Calculated properties

1. Ac2Cu2O2SeS (Imma): MACE-MPA-0 (machine-learned potential) energy of formation -2.1 eV per atom
2. Pd5Au4Ag2 (P-1, no. 2): DFT-r2SCAN energy of formation -0.1 eV per atom
3. Sc5ZrRh4 (P4/mmm, no. 123): DFT-PBEsol energy of formation -0.8 eV per atom
4. Pd3In (P6_3/mmc, no. 194): DFT-PBEsol energy of formation -0.4 eV per atom [measured: Pd3In (I4/mmm): formation enthalpy = -212.6 kJ/mol (powder, 320 K, liquid-tin solution calorimetry)]